compound & space group & system & experiment & theory & remark & result \\
\hline
YSiB2O5N & P-1, triclinic & - & - & r2SCAN & - & average volume per atom 8 Å^3/atom \\
Al2ZrS5 & P-3m1, trigonal & - & - & r²SCAN+rVV10 & - & average volume per atom 22 Å^3/atom \\
BiAuSc2O6 & Ibca & - & - & r²SCAN+rVV10 & - & average volume per atom 13 Å^3/atom \\
ThPH(11-24) & P63/mmc, hexagonal & - & - & LDA & - & surface energy γ 1.6 J/m² \\
AlGe3MoN5 & P1, triclinic & - & - & r2SCAN & - & net spin moment 0.0 μB per atom \\
Mn2Nb8O7 & I4/mmm, tetragonal & - & - & r2SCAN & - & average volume per atom 12 Å^3/atom \\
BeH(BH4) & I212121, orthorhombic & - & - & r2SCAN & the crystal is unstable & average energy required to remove all H2 0.23 eV per molecule \\
MoP & P-6m2, hexagonal & - & - & r2SCAN & - & ΔEf -0.7 eV atom⁻¹ \\
Fe2MoO6 & Aea2 & - & - & r²SCAN+U & - & D_calc 4.35 g/cm^3; signed distance to the hull of all other phases (positive above) 99 meV/atom \\
ZrF4 & P21/c, monoclinic & - & - & r2SCAN & - & bulk modulus B0 102 GPa \\
NbPO5 & C2221, orthorhombic & - & NbPO5 (P4/n): volume 11.97 Å³/atom (298 K, diffraction) & r2SCAN & - & average volume per atom 11 Å^3/atom \\
BaCaPtAs2 & Pmmn, orthorhombic & - & - & r2SCAN & - & ΔEf -1.2 eV atom⁻¹ \\
MgTaO3 & Pbcn & - & - & r2SCAN & - & D_calc 7.64 g/cm^3; signed distance to the hull of all other phases (positive above) 38 meV/atom; cohesive energy 6.59 eV atom⁻¹ \\
NaLiS & P4/nmm, tetragonal & ion: Na, by: vacancy, directions: 1 & - & HSE06 (on a learned potential's structures, which DFT didn't relax again where its forces were small, with any size correction from that potential's own relaxations, and in HSE06's lattice) & - & activation energy for sodium migration by the vacancy mechanism along the most favourable path, calculated with HSE06 0.29 eV \\
SrCr3Ga5 & P3m1, trigonal & - & - & r2SCAN & - & ΔEf -0.3 eV atom⁻¹ \\
MoMnC & P21/c, monoclinic & - & - & r2SCAN & - & ΔEf -0.1 eV atom⁻¹ \\
Cu3ZnFe8O16 & P1, triclinic & - & - & r²SCAN+U & - & ΔEf -1.5 eV atom⁻¹ \\
CoGa2TiO6 & Pnnm, orthorhombic & - & - & r²SCAN+U & - & average volume per atom 10 Å^3/atom \\
YCoC & P42/mmc, tetragonal & - & - & r2SCAN & not an altermagnet & maximum spin polarization of the current over all directions 0.00 %; maximal altermagnetic spin-splitting energy 0.00 eV; average altermagnetic (AM) splitting of opposite-spin bands 0.000 eV \\
Nd2Zr3N3 & P2/c, monoclinic & - & - & PET-OMat, harmonic, on a structure that the potential relaxed and DFT didn't & - & lowest Γ-point optical phonon frequency from a machine-learned potential (negative if imaginary) -7 1/cm; maximum phonon frequency at Γ from a machine-learned interatomic potential (no NAC) 501 1/cm; minimum phonon frequency over cell-doubling q-points with a machine-learned interatomic potential (negative values denote imaginary frequencies) -22 1/cm; largest imaginary phonon frequency from a machine-learning potential (given as negative, 0 if none) -22 1/cm; phonon ω_max (MLIP) 501 1/cm \\
Nb2Cu2B & P21/m, monoclinic & - & - & r2SCAN & - & D_calc 8.31 g/cm^3; signed distance to the hull of all other phases (positive above) 79 meV/atom; cohesive energy 5.65 eV atom⁻¹; DOS at the Fermi level 0.42 per eV per atom \\
Be2SiO4 & Pmn21, orthorhombic & - & Be2SiO4 (phenakite, R-3): density 2.95 g/cm³ (single crystal) & r2SCAN & - & D_calc 2.98 g/cm^3; signed distance to the hull of all other phases (positive above) 76 meV/atom; cohesive energy 6.29 eV atom⁻¹ \\
AgNi3Fe2O4(BO3)2 & Pbam, orthorhombic & - & - & r²SCAN+U & - & ΔEf -1.6 eV atom⁻¹ \\
BaFe12O19 & P63mc, hexagonal & - & BaFe12O19 (P63/mmc): volume 10.55 Å³/atom (diffraction) & r2SCAN & - & average volume per atom 11 Å^3/atom \\
NiPd5Tl2H & P4/mmm, tetragonal & - & - & PBEsol & - & average volume per atom 14 Å^3/atom \\
PtWO4 & Cmmm, orthorhombic & - & - & B3LYP & - & computed minimum direct band gap 1.20 eV; D_calc 4.92 g/cm^3; signed distance to the hull of all other phases (positive above) 197 meV/atom \\
GaZrO4 & I4/mcm, tetragonal & - & - & r2SCAN & - & D_calc 5.80 g/cm^3; signed distance to the hull of all other phases (positive above) 323 meV/atom; cohesive energy 5.74 eV atom⁻¹; DOS at the Fermi level 0.46 per eV per atom \\
Ni3Pd13 & Amm2 & - & - & r2SCAN & - & average volume per atom 14 Å^3/atom \\
NaGaAl2As2Se2 & P-4m2 & - & - & r2SCAN & - & bulk modulus B0 51 GPa \\
MnFe5B3 & C2/m, monoclinic & - & - & r2SCAN & - & average volume per atom 9 Å^3/atom \\
Au2RuTe3 & Pm, monoclinic & - & - & r²SCAN+rVV10 & - & ΔEf -0.2 eV atom⁻¹ \\
Ni2Ga2O5 & Cm & - & - & r²SCAN+U & - & largest local moment 1.68 μB; μ_0M_s 0.00 T; E(lowest non-FM order) − E(FM) -43 meV per magnetic atom \\